Formula & Space group & System & observed & Theory & Mean atomic volume [Å³ per atom] \\
\hline
CaLa$_2$InN & P4/mmm, no. 123 & - & - & HSE06 & 26.1 \\
Ti$_2$Pd$_3$ & C2/m, no. 12 & - & Ti2Pd3 (Cmcm): volume = 15.33 Å³/atom (diffraction) & EAM (force field) & 16.3 \\
GeSn6C & P3m1 & +1.2% biaxial strain in the (0001) plane & - & PBEsol & 28.6 \\
SnGeSeTe & R3m, no. 160 & - & - & PET-OMat-S (machine-learned potential) & 28.5 \\
antifluorite distrontium silicide & - & +1.6% biaxial strain in the (001) plane & unstrained Sr2Si (Pnma): volume = 33.35 Å³/atom (diffraction) & CHGNet 0.3.0 (machine-learned potential) & 37.4 \\
WCoPt & Imm2, no. 44 & -2% uniaxial strain along [010] & - & HSE06 & 13.4 \\
ferroelectric LiNbO3 & R3c & +1% biaxial strain in the (11-20) plane & unstrained LiNbO3 (R3c): volume = 10.63 Å³/atom (293 K, diffraction) & PBEsol & 10.7 \\
RhSn & P63/mmc & - & RhSn (P213): volume = 16.92 Å³/atom (diffraction) & PET-OMAD-S (machine-learned potential) & 18.7 \\
GaNbO$_4$ (gallium orthoniobate) & P2$_1$2$_1$2, no. 18 & - & GaNbO4 (C2): volume = 12.59 Å³/atom (diffraction) & PBEsol & 10.7 \\
Mg$_2$NiAg$_3$ & R-3m, no. 166 & - & - & PBEsol & 17.2 \\
Hf$_2$ZrTi$_3$N$_6$ & C2/m, no. 12 & +1.6% uniaxial strain along [100] & - & LDA & 10.3 \\
CdTe (cadmium(II) telluride) & Pmmn, no. 59 & - & CdTe (F-43m): volume = 34.01 Å³/atom (diffraction) & r²SCAN & 38.2 \\
InBr2I & C2/m & - & - & LDA & 31.7 \\
Sr2Ir2ZnCd3 & Pm & - & - & r²SCAN & 24.6 \\
Ti$_3$MoRu$_4$ & Pmmm, no. 47 & - & - & HSE06 & 14.3 \\
In2BBi3 & Cm & - & - & HSE12s+SOC & 26.7 \\
alpha-silver gallate & - & - & AgGaO2 (Pna21): volume = 13.59 Å³/atom (293 K, diffraction) & PBEsol & 11.9 \\
SrAs$_2$Sc$_2$O$_7$ & R32, no. 155 & - & - & r²SCAN & 17.9 \\
WNb$_2$Al$_9$ & Fmmm, no. 69 & - & - & WC & 15.4 \\
Rb2PtSe2 & Immm & +1.2% biaxial strain in the (100) plane & - & PET-OMat-S (machine-learned potential) & 31.2 \\
ZrTa$_2$C & Cmmm, no. 65 & - & - & PET-OMat-S (machine-learned potential) & 16.4 \\
Pd$_5$Zn$_2$Cu & I4/mmm, no. 139 & - & - & HSE12 & 14.3 \\
InGaSb & P6$_3$/mmc, no. 194 & - & - & r²SCAN & 24.4 \\
Al$_2$BAs$_2$Sb & Imm2, no. 44 & - & - & r2SCAN-L & 21.4 \\